Simulation summary

Crystal & Space group & Method & Result & experimental value \\
\hline
tetragonal Ti$_6$FeCo & I4/mmm & r2SCAN meta-GGA & magnetisation 0.022 T; spin polarisation at Fermi level 7 % & - \\
orthorhombic BaNp$_2$F$_{11}$ & Ima2 & r2SCAN+U & magnetisation 0.21 T & - \\
rhombohedral K$_4$SrPu$_3$O$_{12}$ & R$\bar{3}$ & r2SCAN+U & magnetisation 0.22 T & - \\
cubic Mn$_2$Sc$_2$O$_7$ & Fd$\bar{3}$m & r2SCAN+U & magnetisation 0.63 T & - \\
monoclinic Ba$_2$ZnGa & P2$_1$/m & r2SCAN meta-GGA & magnetisation 0.048 T; spin polarisation at Fermi level 22 % & - \\
cubic HfMnIr$_2$ & Fm$\bar{3}$m & r2SCAN meta-GGA & magnetisation 0.92 T; spin polarisation at Fermi level 78 % & - \\
cubic MoMnIrSi & F$\bar{4}$3m & r2SCAN meta-GGA & magnetisation 0.45 T; spin polarisation at Fermi level 75 % & - \\
orthorhombic NpRuSbH$_2$ & Cmcm & r2SCAN meta-GGA & magnetisation 0.70 T; spin polarisation at Fermi level 35 % & - \\
tetragonal Mn$_4$CoIrSi$_2$ & P$\bar{4}$m2 & r2SCAN meta-GGA & magnetisation 0.60 T; spin polarisation at Fermi level 39 % & - \\
tetragonal Zr$_3$Zn$_2$ & P4$_2$/mnm & r2SCAN meta-GGA & magnetisation 0.20 T; spin polarisation at Fermi level -18 % & - \\
tetragonal Ti$_2$CrNiIr$_2$Al$_2$ & P$\bar{4}$m2 & r2SCAN meta-GGA & magnetisation 0.10 T; spin polarisation at Fermi level -2 % & - \\
trigonal CoNi & P$\bar{3}$m1 & r2SCAN meta-GGA & magnetisation 1.38 T; spin polarisation at Fermi level -63 % & CoNi (Fm-3m): saturation moment per atom = 1.2 μB (extrapolated to 0 K and infinite field, magnetic induction) \\
Na3Tl3VBr8 & R-3m & r2SCAN+U+rVV10 & magnetisation 0.074 T & - \\
cubic double perovskite Sr$_2$CrReO$_6$ & - & r2SCAN+U & magnetisation 0.098 T; spin polarisation at Fermi level -100 % & Sr2CrReO6 (Fm-3m): saturation moment per atom = 0.129 μB (film, magnetometry) \\
tetragonal YbFeO$_4$ & I4$_1$/amd & r2SCAN+U & magnetisation 0.31 T; spin polarisation at Fermi level 100 % & - \\
monoclinic Am$_2$O$_2$(SO$_4$) & C2/c & r2SCAN meta-GGA & magnetisation 1.21 T; spin polarisation at Fermi level 100 % & - \\
rhombohedral NaZn$_3$(CO$_3$)$_4$ & R32 & r2SCAN meta-GGA & magnetisation 0.057 T; spin polarisation at Fermi level -96 % & - \\
rhombohedral Sc$_2$Co$_3$Ni & R$\bar{3}$m & r2SCAN meta-GGA & magnetisation 0.45 T; spin polarisation at Fermi level -22 % & - \\
tetragonal YCo$_4$Sb$_2$ & P4$_2$/mnm & r2SCAN meta-GGA & magnetisation 0.63 T; spin polarisation at Fermi level -46 % & - \\
tetragonal TiFe$_2$Pd$_9$ & P4/mmm & r2SCAN meta-GGA & magnetisation 0.61 T; spin polarisation at Fermi level -26 % & - \\
La4AuGa & P21/m & r2SCAN meta-GGA & magnetisation 0.042 T; spin polarisation at Fermi level 4 % & - \\
trigonal Ti$_2$Co$_3$Ga & P$\bar{3}$m1 & r2SCAN meta-GGA & magnetisation 0.31 T; spin polarisation at Fermi level 100 % & - \\
hexagonal Ba$_3$Sr$_3$Ca & P6$_3$/m & r2SCAN meta-GGA & magnetisation 0.002 T; spin polarisation at Fermi level 44 % & - \\
triclinic VO$_2$ & P$\bar{1}$ & r2SCAN+U & magnetisation 0.35 T & - \\
tetragonal Co$_2$Pt$_4$CuAu & P4mm & r2SCAN meta-GGA & magnetisation 0.54 T; spin polarisation at Fermi level -53 % & - \\
monoclinic Pb$_2$MgPuO$_6$ & P2$_1$/c & r2SCAN+U & magnetisation 0.17 T & - \\
monoclinic MgCrP$_4$O$_{12}$ & C2/c & r2SCAN+U & magnetisation 0.21 T & - \\
monoclinic K$_4$Na$_2$Fe(HF$_2$)$_3$F$_6$ & P2 & r2SCAN+U & magnetisation 0.20 T & - \\
orthorhombic Ac$_3$GaSi$_3$ & Imm2 & r2SCAN meta-GGA & magnetisation 0.062 T; spin polarisation at Fermi level -4 % & - \\
orthorhombic Pd$_2$MnSi & Cmcm & r2SCAN meta-GGA & magnetisation 0.86 T; spin polarisation at Fermi level 4 % & - \\
Rb2Np2ZrS6 & C2/m & r2SCAN+rVV10 & magnetisation 0.29 T & - \\
tetragonal La$_5$Zn$_2$Al & I4/mcm & r2SCAN meta-GGA & magnetisation 0.017 T; spin polarisation at Fermi level 14 % & - \\